First-principles data

Experimentally, YSeF (Pnma) has a volume of 21.28 Å³/atom (diffraction).
Task: estimate the r2SCAN meta-GGA result for orthorhombic YSeF [Pnma].
Answer: atomic volume 21.5 Å³/atom